Q: What does r2SCAN give for tetragonal Ta3Ru2Rh (P4/mmm)?
A: The Bader volume averaged over Ta sites is 13.7 Å³, the Bader volume averaged over Ru sites is 17.6 Å³ and the Bader volume averaged over Rh sites is 18.4 Å³.

Q: What does r2SCAN+rVV10 give for orthorhombic ScSI (Pmmn)?
A: The per-atom electron population of the occupied Sc(3d) states is 1.6, the per-atom electron population of the occupied S(3p) states is 4.8, the S 3p-band center vs. VBM (occupied states) is -2.52 eV, the per-atom electron population of the occupied I(5p) states is 5.3 and the I 5p-band center vs. VBM (occupied states) is -1.60 eV.

Q: What does r2SCAN give for orthorhombic Au4Zn8Ga (Pmm2)?
A: The ε″ (interband, 0.5 eV) is 130, the ε″ (interband, 0.75 eV) is 79, the ε″ (interband, 1 eV) is 48, the ε″ (interband, 1.25 eV) is 33, the ε″ (interband, 1.5 eV) is 23 and the ε″ (interband, 2 eV) is 20.

Task: estimate the r2SCAN+rVV10 shifted to the HSE06 gap result for hexagonal CsSnBi (P63mc).
Answer: calculated absorption threshold measured from the band-gap energy 0.09 eV, direct absorption onset at α = 10 μm⁻¹ 1.39 eV, optical absorption coefficient for vertical transitions at a wavelength of 589 nm 28 per μm and ideal solar cell efficiency η (thickness L = 0.5 μm, direct absorption) 2.3 %

Q: What does r2SCAN give for cubic IrPdZnIn (F-43m)?
A: The unscreened Drude ħω_p is 6.30 eV, the lowest plasmon frequency is 13.60 eV, the Q_LSP (−ε′/ε″) at 633 nm is 0.24, the solar absorptance at zero transmittance is 36 %, the T_lum (film thickness 10 nm) is 32 % and the mean interband ε″ (800–2500 nm) is 22.

Q: What does HSE06 give for hexagonal Y3MgAlS7 (P63)?
A: The calculated electronic band gap is 3.52 eV.

Task: estimate the r2SCAN result for Li8PuO6 (R-3).
Answer: N_V (300 K) 6.9e+20 cm^-3, splitting between the top valence band and the next same-spin band 0.13 eV and energy spacing ΔE between the α- and β-spin valence-band tops 2.05 eV

Q: What does r2SCAN give for hexagonal Pd6SiAs2 (P-62m)?
A: The average QTAIM charge of Pd is -0.16 e, the average QTAIM charge of Si is 0.86 e and the average QTAIM charge of As is 0.03 e.

Task: estimate the r2SCAN result for hexagonal CoIr (P-6m2).
Answer: Co 3d projected DOS at the Fermi level (states/eV per Co atom) 0.82 and Ir 5d projected DOS at the Fermi level (states/eV per Ir atom) 0.50

Task: estimate the r2SCAN result for hexagonal Sr2Au3Al6 (P-62m).
Answer: unscreened Drude ħω_p 3.79 eV, lowest bare plasma energy over all polarisations 3.19 eV, lowest plasmon frequency 13.05 eV, Q_LSP (−ε′/ε″) at 633 nm 0.64, solar absorptance at zero transmittance 35 % and T_lum (film thickness 10 nm) 32 %

Task: estimate the r2SCAN+U result for monoclinic Ba5Co5O13F (Cc).
Answer: volume per atom 14.3 Å³ per atom

Q: What does r2SCAN give for monoclinic Zn3Ta2O8 (C2/c)?
A: The energy separation between the two highest valence bands is 0.00 eV.

Q: What does r2SCAN+rVV10 give for triclinic C14H6BiClN2O4 (P-1)?
A: The energy separation between the two highest valence bands is 0.03 eV.

Q: What does r2SCAN give for orthorhombic Ni2CuAl (Cmmm)?
A: The formation energy per atom is -0.34 eV/atom.
Measurements on Ni2CuAl (alloy, Pm-3m) find a formation enthalpy of -155.6 kJ/mol (high-temperature direct reaction calorimetry).

Q: What does r2SCAN+rVV10 give for monoclinic K5NaI6 (C2/m)?
A: The electron density-of-states effective mass is 0.33 m0, the N_c at room temperature is 4.8e+18 cm^-3, the ΔE to next CB is 1.26 eV, the m_h* is 2.3 m0, the m*_DOS,h is 3.6 m0 and the N_V (300 K) is 1.7e+20 cm^-3.

Q: What does r2SCAN+rVV10 shifted to the HSE06 gap give for C32H40N2O4 (P1)?
A: The refractive index n for 589 nm light polarised nearly perpendicular to (010) is 1.61, the index of refraction at 589 nm along a principal axis tilted 6° from a is 1.76 and the refractive index at 589 nm nearly normal to the ab plane is 1.94.

Q: What does r2SCAN give for orthorhombic La2NiRu (Amm2)?
A: The ε″ (interband, 0.5 eV) is 71, the ε″ (interband, 0.75 eV) is 57, the ε″ (interband, 1 eV) is 53, the ε″ (interband, 1.25 eV) is 41, the ε″ (interband, 1.5 eV) is 37 and the ε″ (interband, 2 eV) is 27.

Task: estimate the r2SCAN result for monoclinic Ba8PdPt2In (P2/m).
Answer: reflectance trough wavelength 430 nm and R at the reflectance dip 20 %

Task: estimate the r2SCAN result for SrYAgS3 (P21/m).
Answer: Bader volume averaged over Ag sites 18.4 Å³, Bader volume averaged over Sr sites 19.2 Å³, Bader volume averaged over Y sites 14.4 Å³ and Bader volume averaged over S sites 30.2 Å³

Task: estimate the r2SCAN result for tin-119 Mössbauer spectra of tetragonal TaNb2Sn (P4/mmm).
Answer: Sn Mössbauer isomer shift with respect to CaSnO3 or SnO2 1.50 mm/s, Mössbauer quadrupole splitting of tin 0.23 mm/s, EFG V_zz (Sn) -2.80 ×10²¹ V/m² and asymmetry parameter of the electric field gradient at Sn 0.00

Task: estimate the r2SCAN+U result for PbFeIn2O6 (R3).
Answer: volume per atom 12.8 Å³ per atom

Task: estimate the r2SCAN result for trigonal Zr2Rh12Si7 (P-3).
Answer: ε″ (interband, 3 eV) 12 and ε″ (interband, 5 eV) 8.8

Task: estimate the r2SCAN result for FeZn4 (I4/m).
Answer: volume per atom 13.4 Å³ per atom

Task: estimate the r2SCAN result for Sc12Co5Bi (Immm).
Answer: volume per atom 19.7 Å³ per atom